| compound | symmetry | system | method | atomic volume [Å^3/atom] | experimental value |
|---|---|---|---|---|---|
| Cs1 Ga7 | R-3m, No. 166 | uniaxial [1-100] strain of -4.5% | DFT-PBEsol | 22.5 | unstrained Cs1 Ga7 (R-3m): volume = 22.97 Å³/atom (diffraction) |
| β-NaS | P63/mmc | +3% biaxial strain in the (0001) plane | DFT-PBE | 23.8 | unstrained NaS (R-3m): volume = 26.23 Å³/atom (diffraction) |
| MnFePd3Ni3 | Pmmm | +2.4% uniaxial strain along [010] | DFT-r2SCAN | 13.0 | - |
| As1 Ca3 O8 P1 | R3m, No. 160 | uniaxial [11-20] strain of +2% | PET-OMAD-S (machine-learned potential) | 12.1 | - |
| Pb2NCl | R-3m | - | DFT-r2SCAN | 22.6 | - |
| Ti2CSi | Pmm2 | +0.8% biaxial strain in the (001) plane | DFT-PBEsol | 13.4 | - |
| α-Sr2CrO4 | - | - | DFT-PBEsol | 12.7 | Sr2CrO4 (Pna21): volume = 14.80 Å³/atom (diffraction) |
| Ga1 N1 | - | - | PET-OMat-S (machine-learned potential) | 11.8 | volume = 11.52 Å³/atom (diffraction) |
| Cs2Ni3P2I2 | Fmm2 | at 0.5 GPa | DFT (LDA) | 25.4 | - |
| C2 Si1 Ti1 | P6_3mc, No. 186 | - | DFT (LDA) | 11.4 | - |
| ordered SnSe0.5Te0.5 | P4/mmm, No. 123 | at 1.5 GPa | PET-OMat-S (machine-learned potential) | 29.5 | - |
| Pt2 S6 V1 | C2/m, No. 12 | - | DFT (LDA) | 16.7 | - |
| NiPd | Pm-3m | - | DFT-PBEsol | 12.7 | - |
| Ge1 O6 Si1 Zr1 | P2, No. 3 | at 5 GPa | PET-MAD-S 1.6 (machine-learned potential) | 17.2 | - |
| ZrPtGe | F-43m | at 6 GPa | SCAN | 18.5 | ZrPtGe (Pnma) at ambient pressure: volume = 16.91 Å³/atom (295 K, diffraction) |
| In2PAs | R3m | +1.2% biaxial strain in the (0001) plane | GFN1-xTB (tight binding) | 27.6 | - |
| Pb1 Sc2 Zn1 | P4/mmm, No. 123 | uniaxial [100] strain of +4.5% | PET-OMat-S (machine-learned potential) | 21.7 | - |
| Al1 Mo1 W1 | Imm2, No. 44 | at 4 GPa | DFT-PBE | 15.5 | - |
| Nb1 O8 Ti1 V2 | Pmmm, No. 47 | uniaxial [100] strain of -0.8% | DFT-PBE | 10.7 | - |
| ordered WSe1.5Te0.5 | P3m1, No. 156 | uniaxial [1-100] strain of +1.2% | rev-vdW-DF2 | 21.9 | - |
| Cs1 I5 Pb2 | I4/mcm, No. 140 | - | PBEsol+D3 | 38.2 | - |
| Ce1 O1 Se1 | F-43m, No. 216 | - | SevenNet-0 (machine-learned potential) | 20.6 | - |
| Pt1 Sn1 Zr1 | F-43m, No. 216 | - | DFT-PBE | 21.9 | - |
| PtCoO2 | R-3m | +1% uniaxial strain along [0001] | DFT-PBEsol | 10.1 | - |